Hg5Ge2Se8 [P-4] by r2SCAN meta-GGA → volume 32.2 Å³ per atom
K2InH2(BH4) [P21/m] by r2SCAN meta-GGA → volume 16.5 Å³ per atom
terbium oxide (Tb₂O₃) [P6₃/mmc] by r2SCAN meta-GGA → volume 14.1 Å³ per atom; vs lab value: Tb2O3 (C2/m): volume = 14.19 Å³/atom (diffraction)
Pb2NiF6 [I4/mmm] by r2SCAN meta-GGA → volume 13.5 Å³ per atom
strontium cobalt oxide (Sr₂CoO₄) [C2/m] by r2SCAN+U → volume 14.9 Å³ per atom
La2NiVO6 [P21/c] by r2SCAN+U → volume 11.9 Å³ per atom
sodium lithium fluoride (NaLi₄F₅) [I4/mmm] by r2SCAN meta-GGA → volume 9.0 Å³ per atom
barium gadolinium scandium oxide (BaGdScO₄) [Cmcm] by r2SCAN meta-GGA → volume 14.8 Å³ per atom
nickel zirconium tungsten oxide (NiZrWO₆) [P312] by r2SCAN+U → volume 11.6 Å³ per atom
hexagonal VSi₂ by r2SCAN meta-GGA → volume 12.5 Å³ per atom; vs lab value: volume = 12.82 Å³/atom (diffraction)
intermetallic Sc₂InGa [P4/mmm] by r2SCAN meta-GGA → volume 20.4 Å³ per atom
aluminum thorium fluoride (AlThF₇) [P2₁] by r2SCAN meta-GGA → volume 14.0 Å³ per atom
vanadium rhenium boride (VReB) [Cmcm] by DFT (PBE) → volume 11.0 Å³ per atom
RbMgO₆ [R3̄] by r2SCAN meta-GGA → volume 14.0 Å³ per atom
W3AsTe5 [C2/m] by r2SCAN+rVV10 → volume 24.7 Å³ per atom
potassium lithium chromium iodide (K₂LiCrI₆) [P3̄m1] by r2SCAN+rVV10 → volume 37.0 Å³ per atom
thorium oxide (ThO) [Fm3̄m] by DFT (PBE) → volume 16.6 Å³ per atom
Cs2NaI7 [I4/mmm] by r2SCAN+rVV10 → volume 47.9 Å³ per atom
intermetallic LaNi₃Be₂ [P6/mmm] by r2SCAN meta-GGA → volume 12.9 Å³ per atom
Ni₅SrGe₂Si [Cmcm] by r2SCAN meta-GGA → volume 14.6 Å³ per atom
Rb2Ba4Si2O9 [C2/m] by r2SCAN meta-GGA → volume 17.3 Å³ per atom
RbKHgBr4 [Cmcm] by r2SCAN meta-GGA → volume 41.2 Å³ per atom
intermetallic LiMgNi₃Ga [P6₃mc], treated as non-magnetic by r2SCAN+rVV10 → volume 12.9 Å³ per atom
magnesium cadmium tungsten oxide (MgCd₂WO₆) [C2/m] by HSEsol → volume 11.2 Å³ per atom